Computed values

rock salt InN (space group Fm3̄m, No. 225) by GGA-PBE (remark: doubtful: the gap is so narrow that the bands may be crossed or inverted) → computed E_g (direct) 0.871 eV [experiment: InN (P63mc): band gap = 0.7 eV (approximate)]
beta-Ga₂O₃ by revPBE+D3(BJ) → atomic volume 10.9 A^3/atom [experiment: volume = 10.44 Å³/atom (273 K, diffraction)]
NiCu₅ (space group C2/m, No. 12), (100) surface plane, t_film = 6.1 Å by optB88-vdW → work function φ 5.16 eV
t-ZrO₂ by GGA-PBEsol (remark: doubtful) → harmonic mean of the directional hole effective masses 1.477 m0